DFT results

| compound | space group | system | measured | method | result |
|---|---|---|---|---|---|
| CVMo | P-3m1, trigonal | 2/2 superlattice | - | PET-MAD-S 1.6 (machine-learned potential) | arithmetic mean of the Voigt and Reuss shear moduli 107.3 GPa; E_VRH 279.0 GPa; C11 426.2 GPa; C12 115.0 GPa; C13 146.8 GPa; C33 425.0 GPa |
| B19 TiAu | Pmma, orthorhombic | - | TiAu (Pm-3m): volume 17.23 Å³/atom (diffraction) | DFT-r2SCAN | mean atomic volume 16.9 Å3/atom |